DFT results

With HSE06, we obtain for RbK2H2F [I4/mmm, no. 139] a calculated band gap of 4.88 eV.

Calculations on the (10-11) surface of V7Co6 [R-3m, no. 166] (8.0 Å film) with r2SCAN yield a surface energy of 3.26 J/m2.

Calculations on TiNb4 [C2/m, no. 12] with optB88-vdW yield a density of states within about 0.2 eV of the Fermi level of 1.536 states/eV per atom.

Calculations on V6Hg2N [P4/mmm, no. 123] with SevenNet-0 (machine-learned potential) yield a volume of 14.0 Å³/atom.

With r2SCAN, we obtain for the (100) surface of Pd4AgSn [C2/m, no. 12] (8.4 Å film) a surface energy of 1.49 J/m2.

With r2SCAN, we obtain for the (11-20) surface of MgCd3Se3Te [P3m1] (4.4 Å film) an electron affinity of 3.39 eV.

With r2SCAN, we obtain for the (010) surface of Ag2Nb3Se6Te [Amm2] (15.2 Å film) a work function of 4.32 eV.

With LDA, we obtain for the (10-10) surface of MgIn2 [P-62m, no. 189] (9.7 Å film) (remark: doubtful) a density of states within about 0.2 eV of the Fermi level of 0.566 states/eV per atom.

Calculations on the (010) surface of Ti2W2C3 [C2/m, no. 12] (7.6 Å film) with SCAN+rVV10 yield a work function of 3.79 eV.

With AM05, we obtain for Ta2V2CrRh [Pm, no. 6] (remark: doubtful: it includes the strain energy of another functional's geometry) an energy of mixing from V4CrRh and Ta4CrRh in the Cmmm structure of 30.51 meV/atom.

Calculations on Cu2SnS3 [Imm2, no. 44] with PBEsol yield a volume of 19.5 Å³/atom. In experiments on Cu2SnS3 (Cc), the volume is 20.06 Å³/atom (293 K, diffraction).

With r2SCAN, we obtain for ordered Hf0.5Zr0.5Si [P4/mmm, no. 123] a lattice constant a of 3.798 Å, a lattice constant c of 5.370 Å, a density of 6.985 g/cm³, a mean distance to the nearest neighbour of 2.685 Å and a shortest distance between two atoms of 2.685 Å.

With r2SCAN, we obtain for the (110) surface of Hf2Pt3Pd [P4mm, no. 99] (4.8 Å film) a work function of 4.37 eV.

With PET-OMAD-S (machine-learned potential), we obtain for the (100) surface of IrSn4 [P4/nbm] (6.3 Å film) a surface energy of 0.68 J/m2.

With PET-OMat-S (machine-learned potential), we obtain for Co4ZrNbGe4 [Cmmm, no. 65] a formation energy of -0.32 eV/atom.

With PBEsol, we obtain for Sc5PtIn4 [P4/mmm, no. 123] a volume of 20.8 Å³/atom.

With PBEsol, we obtain for a neutral Va_N center (site 3 of 3) in ScHf4N5 [R-3m, no. 166] (30-atom cell) a density of states within about 0.4 eV of the Fermi level of 0.286 states/eV per atom.

With LAK, we obtain for In substituting for Bi (next to 8 Bi and 4 Sr) in SrCaBi6 [P4/mmm] (1 in 24) (remark: doubtful: it includes the strain energy of another functional's geometry) a substitution energy of -0.26 eV.

Calculations on Nb8Ir [I4/mmm, no. 139] with r2SCAN yield a lattice constant a of 9.763 Å, a lattice constant c of 3.299 Å, a density of 9.882 g/cm³, a mean distance to the nearest neighbour of 2.807 Å and a shortest distance between two atoms of 2.802 Å.

Calculations on a (001) thin film of TaRh2 (about 12 Å thick) with PBEsol yield a lattice constant a of 3.943 Å, a lattice constant b of 5.459 Å, a mean distance to the nearest neighbour of 2.569 Å and a height between the outermost atoms of 10.80 Å.

Calculations on ScU3Re8 [P3m1] with PBEsol yield a calculated band gap of 0.00 eV.

With r2SCAN, we obtain for CaIn2PbBr6 [R3, no. 146] an elastic constant C33 of 18.19 GPa, an elastic constant C44 of 7.56 GPa, a Poisson's ratio (Hill average) of 0.374, a longitudinal speed of sound in a polycrystal of 2.432 km/s, a transverse speed of sound in a polycrystal of 1.092 km/s and an elastic Debye temperature of 110.1 K.

Calculations on a Si_N center (6-fold site) in ZnHfN2 [P3m1, no. 156] (1 in 18) with r2SCAN (remark: doubtful) yield a substitution energy of 4.66 eV.

Calculations on zinc blende BeSe with PBEsol yield a shear modulus (Hill average) of 53.68 GPa, a Young's modulus (Hill average) of 131.4 GPa, an elastic constant C11 of 130.9 GPa, an elastic constant C12 of 53.74 GPa, an elastic constant C44 of 66.95 GPa and a Poisson's ratio (Hill average) of 0.224.